In the lab, Al2O3 (R-3c) shows a linear thermal expansion coefficient of 8.3 10⁻⁶/K (FP fiber) and a Grüneisen parameter of 1.31 (α, 293 K). r²SCAN, quasi-harmonic to first order gives sapphire (Al2O3) a mean linear thermal expansion at 300 K by r2SCAN of 5.6 10⁻⁶/K, a mean linear thermal expansion from 300 to 1000 K by r2SCAN of 7.7 10⁻⁶/K, a mean Grüneisen parameter at 300 K by r2SCAN of 1.36 and a thermal pressure coefficient at 300 K by r2SCAN of 4.18 MPa/K. HSE06 gives Mg4Mn2TiO8 in I4/mmm a calculated least direct gap of 3.25 eV and a density of 4.04 g/cm³. r²SCAN+rVV10 gives At6K2Pt in P2_1/c a density of 7.15 g/cm³ and an energy above competing phases of -13 meV/atom. Measurements on CsI3Sn (Pnma) find a volume of 43.59 Å³/atom (300 K, diffraction). r²SCAN+rVV10 predicts that beta-CsI3Sn has a volume of 45.9 Å³/atom. PBEsol gives HTi in Pnma a calculated band gap of 0.00 eV. Measurements on SrZnSi (P63/mmc) find a density of 4.13 g/cm³ (Ni2In type, direct density measurement). r2SCAN gives SrZnSi in P63/mmc a density of 4.21 g/cm³, an energy above competing phases of -78 meV/atom, a cohesive energy of 3.16 eV/atom and a states at Fermi level of 0.17 per eV per atom. r2SCAN predicts that CsSn2Te6Tl in P1 has a density of 5.35 g/cm³, an energy above competing phases of 19 meV/atom and a cohesive energy of 2.70 eV/atom. mBJ predicts that K2NiI6 in P4/mnc has a calculated excess of the least direct gap over the band gap in mBJ of 0.15 eV. r²SCAN+U gives Co2F5 in C2 a volume of 12.2 Å³/atom. r2SCAN gives CrGeHf in I4/mmm a formation energy of -0.52 eV/atom. HSE06 predicts that Rb2BrCl in R-3m has a calculated band gap of 5.71 eV. r2SCAN predicts that BaHf2O6Sr in Pmc2_1 has a net magnetic moment of 0.00 μB/atom. r²SCAN disordered spins, mean field predicts that CrIrO6Sc in P-31c (transition: Curie) has a mean-field Curie temperature from disordered spins of 891 K. When CoF3 (phase not stated) is measured, the density is 3.88 g/cm³ (hexagonal crystals). r²SCAN+U predicts that CoF3 in C2/m has a density of 3.24 g/cm³ and an energy above competing phases of 31 meV/atom. r2SCAN predicts that Ca2CrO6Ru in P2_1/c has a density of 4.97 g/cm³ and a cohesive energy of 5.47 eV/atom. r²SCAN+rVV10 gives Cs2TiAl2As4 in P42/mcm a calculated least direct gap of 1.28 eV.